Computed values

Compound & Space group & System & Method & Remark & Result & experiment \\
\hline
InGaNSb & P3m1 & (0001) biaxial strain, ε = -2% & LAK & - & density of states within about 0.2 eV of the Fermi level 0.197 states/eV per atom & - \\
α-quartz germanium(IV) oxide & P3221 & - & rigid-ion Morse (force field) & - & elastic constant C44 19.76 GPa; Poisson's ratio (Hill average) -0.129; longitudinal speed of sound in a polycrystal 3.322 km/s; transverse speed of sound in a polycrystal 2.479 km/s; elastic Debye temperature 310.9 K & C44 37 GPa (single crystal, Brillouin scattering), longitudinal speed of sound 4.1 km/s (α-quartz, polycrystal), transverse speed of sound 2.55 km/s (α-quartz, polycrystal); GeO2 (amorphous): Poisson's ratio 0.192, Debye temperature 309 K (low-temperature limit) \\
MgLi6Zn & P4/mmm & - & r²SCAN & - & formation energy -0.1 eV/atom & - \\
InScN2 & P4/mmm & - & GGA-PBEsol & doubtful & hole mass (harmonic mean over directions) 0.516 m_e & - \\
TiSi & Cmmm & +2.4% biaxial strain in the (100) plane & GGA-PBE & - & computed band gap 0.0 eV & unstrained TiSi (Pnma): band gap 0 eV (metallic, no gap) \\
InScPI & P-6m2 & - & GGA-PBE & - & computed band gap 0.0 eV & - \\
CSi11 & C2 & - & r²SCAN & - & computed band gap 0.5 eV & - \\
PbNbO3 & Pm-3m & - & DFT-LDA & - & density of states within about 0.2 eV of the Fermi level 0.374 states/eV per atom & - \\
half-Heusler YPdBi & F-43m & +1% uniaxial strain along [110] & GGA-PBE & - & volume 25 Å³/atom & - \\
PbVN2F2 & Pm & with the lattice vectors of HfVN2F2 & r²SCAN & - & density of states within about 0.2 eV of the Fermi level 0.365 states/eV per atom & - \\
MnCo7 & P4/mmm & (001) biaxial strain, ε = +3% & GGA-PBEsol & - & strain normal to the (001) plane -4.099 % & - \\
Cs2ScAgCl6 & P4/mmm & P4/mmm order with 67% unlike pairs & DFT-LDA & doubtful: it includes the strain energy of another functional's geometry & energy relative to the Fm-3m order 21.98 meV/atom & - \\
TaInO2 & P-6m2 & - & r2SCAN+rVV10 & - & density of states within about 0.2 eV of the Fermi level 0.266 states/eV per atom & - \\
Mg2TiSiO6 & R3 & - & RPBE & - & hole mass (harmonic mean over directions) 1.780 m_e & - \\
Mg6As3Bi & R-3m & (0001) biaxial strain, ε = +1.5% & WC & - & density of states within about 0.2 eV of the Fermi level 0.211 states/eV per atom & - \\
SnS2 (stannic sulfide) & - & freestanding sheet & HSE & - & electron affinity 5.0 eV & - \\
Sr2ZrSnO6 & P4/mmm & at 6 GPa & rigid-ion Morse (force field) & - & volume 14 Å³/atom & - \\
NiAuCu2In2 & P3m1 & - & SevenNet-0 (machine-learned potential) & - & formation energy 0.0 eV/atom & - \\
PdNiSn2 & Pmc21 & +3% [010] uniaxial strain, lateral dimensions fixed & GGA-PBEsol & - & mean distance to the nearest neighbour 2.588 Å; shortest distance from Sn to its first shell of neighbours 2.557 Å; longest distance from Sn to its first shell of neighbours 2.915 Å & - \\
SnSi5C6 & C2 & - & GFN1-xTB (tight binding) & without LO-TO splitting & highest zone-center phonon 780 cm-1 & - \\
SnSiGe2 & P3m1 & (0001) biaxial strain, ε = +2% & GGA-PBE & - & density of states within about 0.2 eV of the Fermi level 0.076 states/eV per atom; energy relative to the unstrained cell 8.112 meV/atom; mean in-plane stress, positive in tension 2.526 GPa & - \\
ZrCoBi & F-43m & (110) in-plane biaxial strain of +4.5%, no out-of-plane cell relaxation & r²SCAN & - & mean distance to the nearest neighbour 2.716 Å; shortest distance from Bi to its first shell of neighbours 2.737 Å; longest distance from Bi to its first shell of neighbours 2.781 Å & - \\
Cu (copper) & I4/mmm & - & GFN1-xTB (tight binding) & - & volume 14 Å³/atom & Cu (Fm-3m): volume 11.81 Å³/atom (diffraction) \\
LaBiAl2O6 & R32 & - & GGA-PBE & - & electron effective mass 0.33 m_e & - \\